DFT results

r2SCAN gives Ba<sub>4</sub>SnGe<sub>3</sub>O<sub>12</sub> (space group #1) a volume of 17.4 Å³/atom.
HSE06 gives SrMgAl4 (space group F-43m) a volume of 21.4 Å³/atom.
PBEsol gives C (space group #12) (-0.5% axial strain in the [100] direction) a volume of 6.0 Å³/atom. Measurements on unstrained C (Fd-3m) find a volume of 5.67 Å³/atom (313 K, diffraction).
HSE06+D3 predicts that C<sub>4</sub>H<sub>20</sub>B<sub>4</sub>Cl<sub>2</sub>N<sub>2</sub>O<sub>6</sub> (space group #2) (+1.6% axial strain in the [010] direction) has a volume of 9.5 Å³/atom.
r²SCAN+D3(BJ) predicts that Sb2InSn (space group P4/mmm) has a volume of 28.0 Å³/atom.
SevenNet-l3i5 (machine-learned potential) gives HfTiNi (space group #62) a volume of 16.6 Å³/atom.
rSCAN gives MgTaRuIr (space group F-43m) a volume of 15.2 Å³/atom.
HSE06+D3 gives CBrN (space group #59) ((010) in-plane biaxial strain of -0.8%) a volume of 23.7 Å³/atom.
PBEsol predicts that Ni2In-type MnFeGe (space group #194) (+2% axial strain in the [1-100] direction) has a volume of 11.9 Å³/atom.
SevenNet-0 (machine-learned potential) gives UPdAl (space group #189) a volume of 19.5 Å³/atom.
r2SCAN predicts that AgIn3Sb2Te2 (space group P-4m2) has a volume of 34.7 Å³/atom.
r2SCAN gives YPt2Sn (space group P63/mmc) (-1.5% uniaxial strain along [1-100]) a volume of 20.1 Å³/atom.